DFT results

| Formula | Space group | System | Functional | Remark | Result | experimental value |
|---|---|---|---|---|---|---|
| ScInAlN₃ | P3m1 | (11-20) surface, t_film = 6.3 Å | PW91 | - | electron affinity χ 4.19 eV | - |
| Sc3InN4 | R-3m | (11-20) surface, 8.0 Å film | DFT-PBEsol | - | theoretical band gap 0.48 eV | - |
| ordered InSe₀.₇₅S₀.₂₅ | Cm | - | PBE+D3(BJ) | - | unit-cell edge length a 16.67 Å; lattice constant b 3.999 Å; lattice constant c 6.923 Å; crystal density 5.290 g/cm3; average nearest-neighbour interatomic distance 2.615 Å; conventional unit cell angle β 97.91 deg | - |
| Ti2GeSi3 | C2 | (100) surface, 6.3 Å film | DFT-PBEsol | - | work function Φ 4.28 eV | - |
| Sr₂CaHg₃ | P-3m1 | - | MACE-MPA-0 (machine-learned potential) | - | B0 28 GPa | - |
| wurtzite CdS | P63mc | (11-20) surface, 6.3 Å film | DFT-PBE | - | electron affinity χ 4.09 eV | CdS (P63mc): electron affinity = 4.5 eV (approximate value) |
| ordered In₀.₅Ga₀.₅Se | P6₃mc | sheet, 4 ML | optB88-vdW | doubtful | electron affinity χ 5.25 eV | - |
| NaScZn₄N₄ | P2/m | (1 0 0) surface, t_film = 17.3 Å | PBE0 | - | theoretical band gap 2.67 eV | - |
| CuGaPCl | R3m | (11-20) surface, t_film = 5.8 Å | RPBE | - | ionization energy 5.42 eV | - |
| auricupride (AuCu₃) | - | - | revPBE | - | density of states within about 0.2 eV of the Fermi energy 0.299 states/eV per atom | - |
| YGe₃ | Cmcm | (0 0 1) surface, t_film = 9.7 Å | DFT-PBEsol | doubtful | density of states within about 0.2 eV of the Fermi energy 0.513 states/eV per atom | - |
| Ti₃CuAl₂ | P2/m | (0 0 1) surface, t_film = 6.8 Å | SevenNet-l3i5 (machine-learned potential) | - | surface formation energy 1.46 J m-2 | - |
| Mo3InTe3 | P63/m | (0001) surface, 9.2 Å film | DFT-r2SCAN | - | theoretical band gap 0.20 eV | bulk Mo3InTe3 (P63/m): band gap = 0 eV (a metal, no gap) |
| HfNbC₂ | P4/mmm | (1 1 0) surface, t_film = 6.9 Å | DFT-PBE | - | work function Φ 3.34 eV | - |
| Ta2F | Fmmm | S substituting for F, 1 in 12 | DFT-r2SCAN | - | substitutional energy 2.00 eV | - |
| ordered Ba₀.₅Sr₀.₅Zr₀.₅Ti₀.₅O₃ | I-4 | substitutional Y on the Zr site (Y_Zr), 1-in-4 replacement | DFT-PBEsol | - | unit-cell edge length a 5.737 Å; lattice constant c 8.179 Å; average distance from the impurity site to the 6 nearest atoms 2.200 Å; per-atom volume change ΔV/V0 1.717 % | - |
| Zr₂TaAu | Ama2 | - | EAM (force field) | - | volume per atom 21.4 Å3/atom | - |
| NiCuAl | P3m1 | - | DFT-PBE | - | density of states within about 0.2 eV of the Fermi energy 0.453 states/eV per atom | - |
| Sn₂PtS₃Se₃ | Cm | sheet, 2 ML | DFT-PBE | - | harmonic mean of the directional hole effective masses 0.405 mₑ | - |
| NaCl-type sodium hydride | - | (0 0 1) surface, t_film = 21.5 Å | WC | - | ionization energy 4.14 eV | - |
| orthorhombic germanium selenide | - | sheet, 2 ML | DFT (LDA) | - | electron affinity χ 3.79 eV | GeSe (Pnma): electron affinity = 4.27 eV (ionisation energy less the band gap) |
| PdSeS | P2₁2₁2₁ | (0 1 0) surface, t_film = 5.8 Å | DFT-PBEsol | - | ionization energy 5.39 eV | - |
| yttrium oxyiodide (YOI) | P4/nmm | sheet, 2 ML | PBE+D3(BJ) | - | theoretical band gap 3.48 eV | - |
| C | Fd-3m | B substituting for C, 1 in 32 | DFT-r2SCAN | - | substitutional energy 1.12 eV | - |
| vanadium dioxide (VO₂) | - | (100) film, thickness ~9 Å, Se replacing the outermost O atoms | DFT-PBE | - | work function Φ 5.19 eV | - |
| calcium zirconate (CaZrO₃) | P3m1 | (11-20) surface, t_film = 7.1 Å | DFT-PBEsol | - | theoretical band gap 3.43 eV | - |
| zinc sulphide (ZnS) | - | (10-10) film, approximately 10 Å thick | PW91 | - | electron affinity χ 3.58 eV | - |
| ordered Ba₀.₅Sr₀.₅TiO₃ | R3m | - | DFT-HSE06 | doubtful: it includes the strain energy of another functional's geometry | enthalpy of mixing ΔH_mix from the R3m end members BaTiO₃ and SrTiO₃ 8.408 meV atom⁻¹ | - |
| MgAg₂ | Immm | (0 0 1) surface, t_film = 13.3 Å | DFT (LDA) | - | surface formation energy 1.42 J m-2 | - |
| Ga₂AlAs₂Sb | P3m1 | (11-20) surface, t_film = 4.2 Å | DFT-PBE | - | average nearest-neighbour interatomic distance 2.473 Å; height difference between the highest and lowest nuclei in the film 2.989 Å; minimum nearest-neighbour distance 2.423 Å | - |
| ordered AlAs₀.₇₅Sb₀.₂₅ | Cm | (0 1 0) surface, t_film = 4.1 Å | HSE06@PBE | - | theoretical lowest direct bandgap 2.675 eV | - |
| Hf3Zr3Si2O16 | F222 | - | DFT-r2SCAN | - | volume per atom 10.4 Å3/atom | - |